GGA-PBEsol gives CuPt-ordered GaAlAs2 in R3m a B0 of 71 GPa.

PBE+D3 predicts that Al₄P₂AsSb in Pmm2 has a B0 of 71 GPa.

PET-MAD-S 1.6 (machine-learned potential) predicts that osmium diselenide (OsSe₂) in Pnnm has a B0 of 166 GPa.

PET-OMAD-S (machine-learned potential) gives Ge₂Si₄C in Cm a B0 of 98 GPa.

PET-MAD-S 1.6 (machine-learned potential) predicts that Ti₃MoSi₃Ge in Pm has a B0 of 137 GPa.

MACE-MPA-0 (machine-learned potential) gives cubic cesium lead fluoride in Pm3̄m a B0 of 38 GPa.

rev-vdW-DF2 predicts that In₂Al₂P₃Sb in Amm2 (Ima2-ordered) has a B0 of 61 GPa.

SevenNet-0 (machine-learned potential) gives HfNbO₄ in I4₁/amd a B0 of 219 GPa.

SevenNet-0 (machine-learned potential) gives ordered In₀.₂₅Ga₀.₇₅Sb in Amm2 a B0 of 39 GPa.

PET-OMat-S (machine-learned potential) predicts that TiTa₂CN₂ in P3̄m1 has a B0 of 284 GPa.

PET-OMat-S (machine-learned potential) predicts that HfWN2 in P-6 has a B0 of 286 GPa.

MACE-MPA-0 (machine-learned potential) predicts that Ru₂Ni in P3̄m1 has a B0 of 246 GPa.

MACE-MPA-0+D3(BJ) (machine-learned potential) gives MgCdZn₃Te₅ in R3m a B0 of 47 GPa.

GGA-PBEsol gives ordered ZnS₀.₅Se₀.₅ in P4/mmm a B0 of 90 GPa.

vdW-DF-cx predicts that NaCl-type tin monosulfide (constrained to the SnSe lattice) has a B0 of 36 GPa. As measured, unstrained SnS (alpha) has a bulk modulus of 36.6 GPa.

r²SCAN predicts that ferroelectric lithium niobate in R3c has a B0 of 117 GPa. When it is measured, the bulk modulus is 114.9 GPa (trigonal, single crystal, 293 K, Hill average of single-crystal constants, adiabatic, resonance).

MACE-MPA-0 (machine-learned potential) predicts that antiperovskite Ca₃NSb has a B0 of 59 GPa.

Stillinger-Weber (force field) gives CdHg₅S₆ in Pm a B0 of 67 GPa.

PET-MAD-S 1.6 (machine-learned potential) predicts that Si3P4 in P31c has a B0 of 66 GPa.

PET-OMat-S (machine-learned potential) gives TaFe₂B₄ in Immm a B0 of 262 GPa.

PET-MAD-S 1.6+D3(BJ) (machine-learned potential) predicts that Al₃As₂P in P3m1 has a B0 of 73 GPa.

CHGNet 0.3.0 (machine-learned potential) gives HfV₃O₈ in P2/m a B0 of 196 GPa.

PET-OMAD-S+D3(BJ) (machine-learned potential) predicts that GeHf₅N₈ in Pm has a B0 of 145 GPa.

AM05 gives scandium antimonide (ScSb) in P6₃/mmc a B0 of 52 GPa. In the lab, ScSb (Fm-3m) shows a bulk modulus of 58 GPa (powder, synchrotron X-ray diffraction under pressure).

GFN1-xTB (tight binding) predicts that SnSi₅C₆ in P3m1 has a B0 of 200 GPa.

SevenNet-l3i5 (machine-learned potential) gives ordered PbS₀.₇₅Se₀.₂₅ in P2/c a B0 of 51 GPa.

CHGNet 0.3.0 (machine-learned potential) gives TiO2 in Fd-3m a B0 of 104 GPa. In the lab, TiO2 (rutile, P42/mnm) shows a bulk modulus of 203 GPa (isothermal, pressure derivative assumed 4, static compression).

SevenNet-l3i5+D3(BJ) (machine-learned potential) predicts that ordered InSe₀.₅S₀.₅ in P6̄m2 has a B0 of 34 GPa.

PET-OMat-S (machine-learned potential) predicts that MgCoO2 in P3m1 (remark: not the ground state) has a B0 of 119 GPa.

MACE-MPA-0 (machine-learned potential) gives B₅NP₄ in R3m a B0 of 173 GPa.

SevenNet-0 (machine-learned potential) gives RuIr3O8 in R-3 a B0 of 271 GPa.

PET-OMat-S (machine-learned potential) gives Co3Cu3Ni2 in Pmm2 a B0 of 179 GPa.